Calculated properties

crystal, space group, system, theory, result, experimental value
orthorhombic Y2ScN3(010) surface, "Immm, orthorhombic", t_film = 7.1 Å, DFT (r2SCAN), calculated band gap Eg 0.7 eV, -
K2NiF4-type Ca2SiO4, -, -, SevenNet-l3i5 (machine-learned potential), cell volume per atom 11 Å³ per atom, Ca2SiO4 (P21/c): volume 12.32 Å³/atom (diffraction)
wurtzite GaAs, "P63mc, hexagonal", "Bi on the As site, 1-in-24 replacement", hybrid DFT (HSE06), calculated widest DOS gap near the Fermi level EF 1.164 eV; calculated energy of the lowest unoccupied state relative to the highest occupied state 1.164 eV, undoped GaAs (F-43m): band gap 1.43 eV (bulk)
triclinic Ag3AuAl4S2Te6, "P1, triclinic", -, DFT (r2SCAN), electron band mass 0.15 m_e, -
monoclinic BaSrSnTe3, "C2, monoclinic", -, DFT (r2SCAN), direction-averaged hole mass mh (harmonic mean) 0.694 m_e; ΔH_mix relative to Ba2SnTe3 (C2/c) and Sr2SnTe3 (C2/c) 10.99 meV per atom, -
monoclinic PdPt3Ni6, "Pm, monoclinic", -, DFT (PBEsol), E_form 0.0 eV/atom, -
orthorhombic Ti3V2Al, "Cmmm, orthorhombic", -, DFT (r2SCAN), calculated band gap Eg 0.0 eV, -
ZnGeAs2, P-4m2, -, optPBE-vdW, density of electronic states g(E) within roughly 0.4 eV on either side of the Fermi level 0.081 states/eV per atom, -